DFT (LDA) predicts that LiSi<sub>2</sub>N<sub>3</sub> in Cmc2<sub>1</sub> has a volume of 9.5 Å³/atom.
PET-OMAD-S (machine-learned potential) predicts that NbTaLi<sub>2</sub>O<sub>6</sub> in R3 (uniaxial strain ∥ [0001]: +1%) has a volume of 10.5 Å³/atom.
DFT (LDA) predicts that W<sub>2</sub>S<sub>3</sub>Se in P3m1 (pressure: 1.5 GPa) has a volume of 17.2 Å³/atom.
DFT-PBEsol gives O'3-NiNaO<sub>2</sub> in C2/m (-1.2% equibiaxial strain in (001)) a volume of 9.6 Å³/atom. Experimentally, unstrained NiNaO2 (C2/m) has a volume of 9.98 Å³/atom (diffraction).
DFT-PBEsol gives HfGeO<sub>4</sub> in Cmmm a volume of 10.9 Å³/atom. In experiments on HfGeO4 (I41/a), the volume is 10.34 Å³/atom (diffraction).
PET-OMAD-S (machine-learned potential) gives ZrHfN<sub>2</sub> in P-6m2 (-2% equibiaxial strain in (0001)) a volume of 11.2 Å³/atom.
DFT-PBEsol gives scheelite-type SmAsO<sub>4</sub> (uniaxial strain ∥ [100]: -2.4%) a volume of 12.1 Å³/atom.
PBE+D3(BJ) gives trigonal HfMoSe4 in P-3m1 (-0.75% biaxial strain in the (0001) plane) a volume of 21.6 Å³/atom.